GaAlSe3 (C2/m) by PBE → volume 23.1 Å³ per atom
K2NaAlF6 (Fm-3m), -2% biaxial strain in the (111) plane by PBE → volume 13.8 Å³ per atom; vs experiment: unstrained K2NaAlF6 (Fm-3m): volume 13.36 Å³/atom (diffraction)